Within SG4, brownmillerite-type Sr2In2O5 is found to have an atomic volume of 15.5 Å^3/atom. Experiment gives it a volume of 15.46 Å³/atom (diffraction). Within DFT-r2SCAN, In3GaP4 [P3m1] is found to have an atomic volume of 24.4 Å^3/atom. K2RhO2F [P-3m1] was studied in PET-OMat-S (machine-learned potential), where its atomic volume equals 14.4 Å^3/atom. Within AM05, HfMoSi [P-62m] is found to have an atomic volume of 16.0 Å^3/atom. Within PBEsol+D3, Cs4Cu4Te3Se [Cm] (-3% uniaxial strain along [100]) is found to have an atomic volume of 37.3 Å^3/atom. NbVPt3Zn [I4/mmm] was studied in DFT-r2SCAN, where its atomic volume equals 14.8 Å^3/atom. TaAl4 [R-3m] was studied in DFT-r2SCAN, where its atomic volume equals 16.6 Å^3/atom. LaNi3Cu2 [P6/mmm] (-1.2% biaxial strain in the (0001) plane) was studied in DFT-HSE06, where its atomic volume equals 14.4 Å^3/atom. MnNi7 [Fm-3m] ((001) in-plane biaxial strain of -0.75%) was studied in DFT-HSE06, where its atomic volume equals 11.3 Å^3/atom. Ta4ZnPd5 [Cmmm] was studied in r²SCAN+rVV10, where its atomic volume equals 15.6 Å^3/atom. ZnCd3SSe2Te [Cm] (ε_[010] = +2%, uniaxial) was studied in PET-OMat-S (machine-learned potential), where its atomic volume equals 28.9 Å^3/atom. Within mBEEF, Ti2Ta4N3 [Cm] is found to have an atomic volume of 12.6 Å^3/atom. CsYS2 [P63/mmc] was studied in DFT-PBEsol, where its atomic volume equals 27.9 Å^3/atom. ZrCu4ZnAl2 [P4/mmm] was studied in MACE-MPA-0 (machine-learned potential), where its atomic volume equals 14.4 Å^3/atom. Ir2CoNiGe8 [I4/mmm] was studied in HSE12s, where its atomic volume equals 15.8 Å^3/atom. Ba2SiO4 [I4/mmm] was studied in PET-OMat-S (machine-learned potential), where its atomic volume equals 14.6 Å^3/atom. Experimentally, Ba2SiO4 (Pnma) has a volume of 15.84 Å³/atom (diffraction).